DFT results

* LiScP2S6 in P-31c: HSE06+D3 calculated energy gap 2.93 eV
* Bi<sub>2</sub>O<sub>3</sub> in R-3c, No. 167: r2SCANh calculated E<sub>g</sub>^dir 3.78 eV, density ρ 9.62 g cm⁻³; vs observed: Bi2O3 (α (bismite), P21/c): density 9.371 g/cm³ (X-ray); Bi2O3 (β, tetragonal, P-421c): band gap 2.58 eV
* GeAsTe in Pnna, temperature: 600, bands: hse06, carriers: electrons, doping: 19: perturbation theory (r2SCAN) ε<sub>∞</sub> used in AMSET 10.3
* Cu<sub>2</sub>Ge<sub>2</sub>HI<sub>3</sub> in P3m1, No. 156: r2SCAN with independent particles and HSE06's gap difference in optical absorption threshold between polarizations 1.63 eV, high-frequency dielectric constant ε<sub>∞</sub> in the independent-particle approximation 7.02, photovoltaic efficiency limit for an absorber thickness of 500 nm 30.0 %, optical absorption coefficient α at 589 nm 2.81 per μm
* Tl3AsS3 in R3m: r2SCAN+rVV10 density ρ 7.05 g cm⁻³, energy relative to the most stable decomposition products -26 meV atom⁻¹, E<sub>coh</sub> 3.16 eV/atom; vs observed: density 7.1 g/cm³ (ellisite, synthetic)
* ScTaCN in P4/nmm: DFT (r2SCAN) E<sub>f</sub> -1.44 eV/atom
* Mn<sub>5</sub>Li<sub>3</sub>Te<sub>8</sub> in P-4m2, No. 115, double counting: fixed, bands: r2scan, kelvin: 600, wavelength: 5000: r2SCAN+DMFT at 600 K with no U on the anions and a fixed double counting calculated paramagnetic-state gap in the dynamical mean-field theory calculation of optical properties 0.0 eV, DMFT-calculated reflectivity R at λ = 5000 nm 72 %, DMFT absorption coefficient at 5000 nm 15.0 per μm, DMFT optical spectral weight below 0.5 eV relative to band theory 76 %, solar absorptance α<sub>s</sub> of a planar surface (DMFT) 70 %, T<sub>vis</sub> of a 10 nm metal film from DMFT 57 %
* Ti<sub>2</sub>InO<sub>5</sub> in C2/m, No. 12, gap: HSE06, wavelength: 248, period: 100, width: 30, height: 150: r2SCAN with the gap of HSE06, with independent particles Re(ñ) of the film at 248 nm 2.75, k (film, λ = 248 nm) 1.24
* AlCuSiO<sub>4</sub> in R3, No. 146, element: O, hole: whole: DFT (r2SCAN) offset of the first spectral maximum above the first inflection 4.0 eV
* (100)-oriented α-MnSe surface in Fm-3m, No. 225: DFT (r2SCAN) ionization potential 4.87 eV
* V<sub>2</sub>CaO<sub>4</sub> in P-1, No. 2: r2SCAN+U max. atomic moment 1.45 μB, μ_0M_s 0.00 T; vs observed: V2CaO4 (monoclinic distorted CaFe2O4-type, P21/c): ordered moment 1.01 μB (single crystal, for V, 6 K, single-crystal neutron diffraction)
* HgCu<sub>2</sub>SiSe<sub>2</sub>S<sub>2</sub> in C2, No. 5: DFT (r2SCAN) shear modulus μ 28 GPa, E 74 GPa
* SiC in Pmn21: DFT (r2SCAN) compression modulus 222 GPa; vs observed: SiC (phase not stated): bulk modulus 214 GPa (ceramic, armour-grade tile, density 3.155 g/cm3, ultrasonic)
* Ca2TiNbO6 in P21/c: a learned potential, harmonic, on a structure that the potential relaxed and DFT didn't wavenumber of the lowest-lying q = 0 optical phonon computed with an ML potential (negative for an unstable mode) 124 cm-1, highest Γ-point phonon frequency without LO-TO splitting (machine-learning potential) 761 cm-1, minimum phonon frequency over cell-doubling q-points with a machine-learned interatomic potential (negative values denote imaginary frequencies) 89 cm-1, frequency of the most unstable phonon mode with a machine-learned interatomic potential (negative, or 0 if all modes are stable) 0 cm-1, maximum phonon frequency (machine-learning potential) 761 cm-1, average vibrational frequency calculated with a machine-learned force field 345 cm-1
* (111)-oriented Rh<sub>2</sub>FeSc surface in P4/mmm, No. 123: DFT (r2SCAN) surface energy γ 1.91 J m-2
* Ta<sub>5</sub>C<sub>4</sub>SCl in P3m1, No. 156: DFT-PBEsol density ρ 11.67 g cm⁻³, Fermi-level density of states 0.22 per eV per atom
* ZnBiAs in P41212: DFT (r2SCAN) compression modulus 45 GPa
* HfBa<sub>2</sub>S<sub>4</sub> in I4/mmm, No. 139: r2SCAN+rVV10 density ρ 5.06 g cm⁻³, energy relative to the most stable decomposition products 1 meV atom⁻¹, E<sub>coh</sub> 5.61 eV/atom
* FeAlN2 in Pna21: Boltzmann equation in r2SCAN (remark: without scattering by spins) anisotropy factor κ<sub>lat</sub>(max)/κ<sub>lat</sub>(min) at T = 300 K from the BTE with the r2SCAN meta-GGA 1.06, lowest principal lattice thermal conductivity at 300 K from the phonon Boltzmann equation with r2SCAN force constants 93.55 W/m·K, r2SCAN BTE lattice thermal conductivity at 300 K, averaged over x, y and z 96.96 W/m·K
* Rb2Te2 in Pbam: r2SCAN+rVV10 with independent particles and HSE06's gap difference in optical absorption threshold between polarizations 1.19 eV, high-frequency dielectric constant ε<sub>∞</sub> in the independent-particle approximation 5.60, photovoltaic efficiency limit for an absorber thickness of 500 nm 17.8 %, optical absorption coefficient α at 589 nm 9.85 per μm
* 3R-MoTe2 in R3m: r2SCAN+rVV10 net magnetization 0.00 Bohr magnetons per atom
* ThBeO<sub>3</sub> in Pm-3m, No. 221: r2SCANh, of the electrons alone, at long wavelengths birefringence 0.000, refractive index 2.258
* Ba4ZrAs4 in P21/c: DFT (r2SCAN) shear modulus μ 13 GPa, E 35 GPa
* HgIn in P4/mmm: r2SCAN+rVV10 E<sub>f</sub> 0.01 eV/atom
* Zn<sub>5</sub>Nd<sub>2</sub>Ge<sub>3</sub> in P4mm, No. 99: DFT (r2SCAN) density ρ 7.34 g cm⁻³, energy relative to the most stable decomposition products 30 meV atom⁻¹, Fermi-level density of states 0.38 per eV per atom
* LiNbIr8 in Cm: time-dependent r2SCAN main EELS peak energy (TDDFT) 30.5 eV
* Ba2Pb3O8 in C2/m, temperature: 900, bands: hse06, carriers: electrons, doping: 19: strained cells' levels (r2SCAN, without spin-orbit coupling) electron deformation potential 3.0 eV
* Be<sub>2</sub>Li<sub>5</sub>Si<sub>2</sub> in P-3m1, No. 164: DFT (r2SCAN) net magnetization 0.00 Bohr magnetons per atom
* HgSbP in P3m1, No. 156: r2SCAN+rVV10 net magnetization 0.00 Bohr magnetons per atom
* Ru<sub>2</sub>Ba<sub>4</sub>O<sub>9</sub> in P6<sub>3</sub>/mmc, No. 194: DFT (r2SCAN) net magnetization 0.00 Bohr magnetons per atom
* CuNi<sub>3</sub>FeMn<sub>4</sub>Li<sub>3</sub>Ge<sub>4</sub> in P-43m, No. 215: DFT (r2SCAN) max. atomic moment 3.71 μB, μ_0M_s 1.07 T, absolute spin polarisation at the Fermi level 15 %, energy gain of the FM state over the most stable alternative spin configuration 40 meV per magnetic atom
* Sn<sub>3</sub>Ni in P6<sub>3</sub>/m, No. 176: DFT (r2SCAN) E<sub>f</sub> 0.06 eV/atom